{"formula": "β-SnSe", "sg": "Cmcm", "xc": "LDA", "remark": "doubtful: the gap is so narrow that the bands may be crossed or inverted", "calculated E_g [eV]": 0.1, "measured": "SnSe (orthorhombic GeS type, Pnma): band gap 0.9 eV"}
{"formula": "orthorhombic FeCo3Ni intermetallic", "sg": "No. 25", "xc": "HISS", "remark": "not the ground state", "calculated E_g [eV]": 0.0}